Simulation summary

crystal	symmetry	case	theory	remark	result	lab value
CuCl2	P21/c	-	PBEsol+SOC	-	max. atomic spin moment m_s 0.492 μ_B; maximum absolute local orbital moment 0.057 μ_B	CuCl2 (monoclinic layered, C2/m): ordered moment 0.5 μB (for Cu, 2 K, neutron powder diffraction)
Hf3VO8	Pm	-	DFT-PBEsol	doubtful	formation energy from the elements -3.17 eV atom⁻¹	-
BaAuSn	P-6m2	-	DFT-PBEsol	-	formation energy from the elements -0.72 eV atom⁻¹	-
Nb3Zr2W3	Immm	on the lattice of Nb3V2W3	DFT-PBEsol	-	bulk modulus 284 GPa	-
Mg3CdPbSeTe4	Cm	-	DFT-PBEsol	-	minimum optical phonon frequency ω_min at the Γ point (imaginary modes negative) 23.69 cm^-1	-
FeMn2PtNi4	Pmmm	-	DFT (r2SCAN)	not the ground state	bulk modulus 186 GPa	-
WTeO6	Cmmm	-	DFT-PBEsol	-	average volume per atom 14.6 Å^3/atom	-
Nb2WTe6	C2/m	-	DFT (LDA)	doubtful	electronic density of states near the Fermi level (within about 0.2 eV) 0.336 states/eV per atom	-
LaIrGa5	P4/mmm	on the lattice of LaCoGa5	DFT (LDA)	-	electronic density of states near the Fermi level (within about 0.2 eV) 0.299 states/eV per atom	-
CuAs2O6	P-1	-	PBEsol+SOC	-	net magnetization 0.11 μB/atom	-
LaLuSe3	Pnma	-	DFT (r2SCAN)	-	calculated bandgap energy 2.24 eV	-
Pb3AsClBr2	P4/mmm	-	hybrid DFT (HSE06)	-	average volume per atom 32.9 Å^3/atom	-
Tl2PdSe2	Immm	-	PET-OMAD-S (machine-learned potential)	-	minimum optical phonon frequency ω_min at the Γ point (imaginary modes negative) 21.94 cm^-1	-
Cr4SnS8	F-43m	spins up-up-down-down	DFT-PBEsol	-	net magnetization 0.00 μB/atom	-
C2N2Te3	Pnma	at 0.5 GPa	r²SCAN+rVV10	-	unit-cell edge length a 10.03 Å; b-axis length 14.46 Å; unit-cell edge length c 4.709 Å; theoretical density 4.229 g/cm³; average distance from each atom to its closest neighbor 1.643 Å; minimum first-shell distance around C 1.164 Å	-
MnFe8Pd3	Pmmm	-	SevenNet-0 (machine-learned potential)	without LO-TO splitting	highest optical phonon frequency at Γ 264 cm^-1	-